r2SCAN predicts that monoclinic lithium hexafluoroarsenate (LiAsF6) (C2/m, no. 12) (remark: doubtful) has a harmonic mean of the directional hole effective masses of 3.805 m_e.

HSE06 predicts that monoclinic ordered Ca2SeBr0.5Cl1.5 (Cm, no. 8) has a calculated smallest direct gap of 4.386 eV.

r2SCAN gives orthorhombic CaB2S4 (Cccm, no. 66) a crystal density of 2.503 g/cc, a mean nearest-neighbor separation of 2.074 Å, a unit-cell edge length a of 5.179 Å, a cell parameter along the b axis of 9.853 Å, a lattice constant c of 9.879 Å and an average B-site bond length (4 nearest neighbors) of 1.933 Å.

r2SCAN gives 33R-SiC (R3m) (-1.5% biaxial strain in the (0001) plane) (remark: without LO-TO splitting) a highest Γ-point phonon frequency of 983 1/cm. In the lab, unstrained SiC (3-layer polytype, F-43m) shows a highest zone-centre phonon of 795 cm⁻¹ (Raman).

GAM predicts that tetragonal Ba2Zn2AsSbF2 (P4mm, no. 99) (remark: doubtful: the k-mesh, or the interpolation on it, may be too coarse) has a lowest optical-branch frequency at the BZ center (negative for an imaginary mode) of -32.31 1/cm.

rMS-RPBEl predicts that triclinic MgBiSbF12 (P1, no. 1) (-1.5% biaxial strain in the (001) plane) has a calculated smallest direct gap of 3.271 eV.

DD-RSH-CAM+SOC predicts that corundum-type indium oxide (R-3c, no. 167) has a calculated bandgap of 3.8 eV. Experimentally, In2O3 (R-3c) has an optical gap of 3.7 eV (corundum (α)).

r2SCAN predicts that monoclinic In2Ga2PNAs2 (Pm, no. 6) has a ΔEf of -0.3 eV/atom.

r2SCAN predicts that tetragonal Sc2HfZnN (P4/mmm, no. 123) (on the lattice of Sc2TiZnN) has a mean nearest-neighbor separation of 2.299 Å and an average Hf-site bond length (2 nearest neighbors) of 2.068 Å.

r2SCAN gives tetragonal ordered AlP0.5As0.5 (P-4m2, no. 115) (remark: without LO-TO splitting) a highest Γ-point phonon frequency of 418 1/cm.

rMS-RPBEl gives cubic MoRuNiAl (F-43m, no. 216) (on the lattice of TiRuNiAl) a mean density of states in a window of roughly ±0.2 eV centred on EF of 0.981 states/eV per atom, an average Fermi velocity of 2.180 10⁵ m/s, a degree of spin polarisation around EF of -61.71 % and a largest on-site spin moment of 0.589 μ_B.

HISS gives tetragonal TaRu3Ga2 (P4/mmm, no. 123) a lowest optical-branch frequency at the BZ center (negative for an imaginary mode) of 87.81 1/cm.

HISS predicts that SrTlAlTeSe3 (Aem2) has a calculated bandgap of 1.2 eV.

HSE06 predicts that cubic zinc selenide has a calculated bandgap of 2.5 eV. As measured, it has a band gap of 2.7 eV (zincblende, 298 K).

r2SCAN gives hexagonal silver hydride (AgH) (P6_3/mmc, no. 194) a volume of 10 Å3/atom.

LDA gives monoclinic CdZn3Hg2S5Se (Cm, no. 8) (+3.6% biaxial strain in the (001) plane, other dimensions held) a calculated smallest direct gap of 0.146 eV.